Simulation summary

Task: estimate the GGA-PBEsol result for VCuMgO₄ (Cmcm).
Answer: cell volume per atom 10.9 Å^3/atom

Q: What does GGA-PBEsol give for Heusler AlRu₂Nb (+1.6% uniaxial deformation along [001])?
A: The cell volume per atom is 14.5 Å^3/atom.
When unstrained AlRu2Nb (Fm-3m) is measured, the volume is 14.43 Å³/atom (diffraction).

Q: What does r2SCAN+D3(BJ) give for ZnYNS (R3̄m)?
A: The mass per unit volume is 4.778 g/cc, the mean nearest-neighbour (NN) spacing is 2.332 Å, the lattice parameter a is 3.680 Å, the lattice parameter c is 35.61 Å and the average distance from the N site to its 4 nearest neighbors is 2.176 Å.

Task: estimate the DFT-LDA result for Ru₃HfN₄ (Pm3̄m).
Answer: total magnetic moment per atom 0.16 Bohr magnetons per atom

Q: What does Stillinger-Weber (force field) give for Zn₃STe₂ (P6₃mc)?
A: The isotropic shear modulus μ (Hill approximation) is 31.96 GPa, the Young's modulus (Voigt–Reuss–Hill average) is 84.96 GPa, the single-crystal elastic constant C11 is 146.2 GPa, the single-crystal elastic constant C12 is 73.81 GPa, the single-crystal elastic constant C13 is 51.72 GPa and the single-crystal elastic constant C33 is 112.0 GPa.

Task: estimate the GGA-PBEsol result for CuCsSe (Cmcm) (+1.2% uniaxial deformation along [100]).
Answer: static dielectric constant κ 8.0

Task: estimate the r2SCAN+D3(BJ) result for IO₂F (Cc) (remark: doubtful: it relaxed to a cell whose proportions differ from the given one's by over 8%).
Answer: heat of formation -0.76 eV atom⁻¹

Q: What does GGA-PBEsol give for rock-salt ZrN (Fm3̄m) (+1.6% biaxial strain parallel to (110))?
A: The electron-phonon coupling constant λ is 0.721 and the mean free path le of conduction electrons at room temperature is 5.630 nm.
As measured, unstrained ZrN (Fm-3m) has an electron–phonon coupling constant of 0.67.

Task: estimate the CAM-B3LYP result for SnO2 (Pbca) (+0.5% biaxial strain in the (001) plane).
Answer: cell volume per atom 11.4 Å^3/atom
Experiment gives unstrained SnO2 (P42/mnm) a volume of 11.91 Å³/atom (diffraction).

Task: estimate the GGA-PBEsol result for CdRb₂Cs₂P₂ (R3̄m).
Answer: wavenumber of the lowest-lying optical phonon at the Brillouin zone centre (negative if imaginary) 33.18 cm⁻¹

Q: What does HSE06 hybrid DFT give for rock-salt MgSe (Fm3̄m) (remark: doubtful: it includes the strain energy of another functional's geometry)?
A: The E − EZB is 13.52 meV/atom.

Q: What does r2SCAN+rVV10 give for Ti₂SSeTe₂ (P3m1)?
A: The density of electronic states g(E) within roughly 0.2 eV on either side of the Fermi level is 0.339 states/eV per atom, the isotropic shear modulus μ (Hill approximation) is 19.40 GPa, the Young's modulus (Voigt–Reuss–Hill average) is 48.34 GPa, the single-crystal elastic constant C11 is 98.73 GPa, the single-crystal elastic constant C12 is 25.21 GPa and the single-crystal elastic constant C13 is 11.35 GPa.